[DFT-PBEsol] (110)-oriented CrTiN₂ surface in P4/mmm, film thickness 6.2 Å: work function φ = 3.50 eV
[DFT-PBE] rock-salt TiN in Fm-3m, (110) surface, 6.0 Å film: work function φ = 3.28 eV [experimental value: TiN (Fm-3m): work function 3.74 eV (approximate value)]
[DFT-PBEsol] (110)-oriented B2 nickel monoaluminide surface in Pm3̄m, film thickness 16.2 Å: work function φ = 4.84 eV [experimental value: work function 4.8 eV (single crystal, (110) face)]
[PBE+D3(BJ)] TiSTe in P3m1, sheet, 2 layers (remark: doubtful): work function φ = 5.16 eV
[DFT-HSE06] Co3Se4 in C2/m, (001) surface, 15.8 Å film (remark: doubtful: this k-mesh is coarse for a metal): work function φ = 5.28 eV
[DFT-PBE] WMo in Cmmm, (010) surface, 4.5 Å film: work function φ = 4.50 eV
[DFT-PBE] Ni₂MnSi, film with its surfaces parallel to the (110) planes, thickness ≈ 8 Å, Fe substituted for the outermost Mn: work function φ = 4.67 eV
[DFT-r2SCAN] (100)-oriented SnSrP surface in P4/nmm, film thickness 6.5 Å: work function φ = 3.34 eV